Computed values

Ba2SnPbO6 (space group P4/mmm), at 5 GPa by DFT (PBEsol) → cell length a 4.162 Å, unit-cell edge length c 8.334 Å, theoretical density 8.011 g/cm^3, mean nearest-neighbor separation 2.229 Å, minimum distance from Ba to its nearest neighbors 2.913 Å, longest Ba–neighbour distance in the first coordination sphere 2.977 Å
Li4NCl (space group R-3m, no. 166) by DFT (PBEsol) → total (electronic + ionic) dielectric constant 9.5
WOs2Al (space group Fm-3m, no. 225) by PET-OMat-S (machine-learned potential) → lowest ω_opt(Γ) (< 0 if imaginary) 140.2 cm-1
fluorite thorium dioxide, strained +1.8% in shear between [001] and [110] by DFT (PBEsol) → ΔE vs. the undeformed cell 1.145 meV/atom, τ 1.423 GPa
La3TiO6 (space group Pm, no. 6) by DFT (PBE) → theoretical density 6.033 g/cm^3, mean nearest-neighbor separation 2.193 Å, cell length a 6.332 Å, b 3.888 Å, unit-cell edge length c 6.340 Å, cell angle beta (conventional cell) 98.66 degrees
trigonal selenium (space group P3121, no. 152) by PET-MAD-S 1.6 (machine-learned potential) → Hill-averaged shear modulus GH 4.65 GPa, isotropic Young's modulus in the Voigt–Reuss–Hill (VRH) scheme 11.62 GPa, C11 6.42 GPa, C12 2.09 GPa, C13 6.34 GPa, C33 59.44 GPa [expt.: shear modulus = 6.46 GPa (gray), Young's modulus = 23.4 GPa (hexagonal, isotropic average from single-crystal elastic constants, ultrasonics), C11 = 18.7 GPa (hexagonal, single crystal, 300 K), C12 = 7.1 GPa (hexagonal, single crystal, 300 K), C13 = 20.2 GPa (single crystal), C33 = 76.1 GPa (trigonal, single crystal, 298 K)]
MgLu2Ga (space group Fm-3m) by vdW-DF-cx → density of states N(E) averaged over approximately EF ± 0.2 eV 0.595 states/eV per atom, ⟨vF⟩ 3.902 10⁵ m/s
HfIr2NiSi4 (space group Pm, no. 6), biaxially strained by -0.8% in the (010) plane by PET-MAD-S 1.6 (machine-learned potential) → ΔE vs. the undeformed cell 1.506 meV/atom, mean in-plane normal stress in the tension-positive convention -2.004 GPa
Ti4C3N (space group Pm-3m, no. 221) by WC → density of states N(E) averaged over approximately EF ± 0.2 eV 0.222 states/eV per atom
SnSi4 (space group Cm, no. 8), biaxially strained by -1% in the (010) plane by DFT (PBE) → atomic volume 22.7 Å3/atom
Pb3HfTi2O9 (space group Cmmm, no. 65) by DFT (PBEsol) → effective mass of electrons 0.71 mₑ
Mn2OSe (space group P-4m2, no. 115), biaxially strained by -2% in the (001) plane by DFT (PBEsol) → largest on-site spin moment 3.192 μB, ΔE vs. the undeformed cell 4.196 meV/atom, mean in-plane normal stress in the tension-positive convention -2.213 GPa
Hf2ZrTiO8 (space group Cm, no. 8), biaxially strained by -3% in the (010) plane by SevenNet-0 (machine-learned potential) → ΔE vs. the undeformed cell 25.92 meV/atom, mean in-plane normal stress in the tension-positive convention -10.53 GPa
Pb2HfZrO6 (space group P4/mmm) by DFT (r2SCAN) → E_form -2.69 eV per atom
rock-salt niobium nitride, P = 4 GPa by PET-OMAD-S (machine-learned potential) (remark: without LO-TO splitting) → highest optical phonon frequency at Γ 450 cm-1
HfSnS3Se (space group P3m1, no. 156), under uniaxial strain of +2.4% in the [1-100] direction by optB88-vdW → effective mass of electrons 0.48 mₑ
α-Si3N4 (space group P31c) by DFT (PBEsol) (remark: doubtful) → harmonic average of the effective mass of holes over crystal directions 1.382 mₑ
ZrSSe, sheet by DFT (PBEsol) → IP 5.83 eV
Al3BP4 (space group P-43m) by DFT (LDA) → lowest ω_opt(Γ) (< 0 if imaginary) 151.0 cm-1
CoAuAs2S2 (space group P21, no. 4), biaxially strained by +1.5% in the (010) plane by DFT (PBE) → density of states N(E) averaged over approximately EF ± 0.4 eV 0.536 states/eV per atom, ΔE vs. the undeformed cell 4.324 meV/atom, mean in-plane normal stress in the tension-positive convention 2.639 GPa
NiPd (space group Pm-3m, no. 221) by MACE-MPA-0 (machine-learned potential) → atomic volume 13.4 Å3/atom
NaCl-type iron mononitride by WC (remark: not the ground state) → net spin moment 0.90 μB per atom
thortveitite-type manganese pyrophosphate, biaxially strained by +1% in the (100) plane by hybrid DFT (HSE06) → theoretical energy gap 4.56 eV
LiAgGa2Si2 (space group P-3m1), at 3 GPa by DFT (PBE) → atomic volume 16.8 Å3/atom